Simulation summary

formula  symmetry  lab value  theory  result
Mg₂H₂O₃  P3̄m1, trigonal  -  HSE06+D3  theoretical lowest direct bandgap 5.828 eV
Ca₄Pt  Pm3̄m, cubic  -  DFT-PBEsol  average volume per atom 35.0 Å³/atom
LaCo₂SiGe  I4mm, tetragonal  -  DFT-HSE06  lowest optical-branch frequency at the BZ center (negative for an imaginary mode) 148.8 cm^-1
SnSeS  P2/m, monoclinic  SnSeS (alloy, P-3m1): band gap = 1.59 eV (nanostructure, diffuse reflectance)  r2SCAN+SOC  theoretical bandgap energy 1.10 eV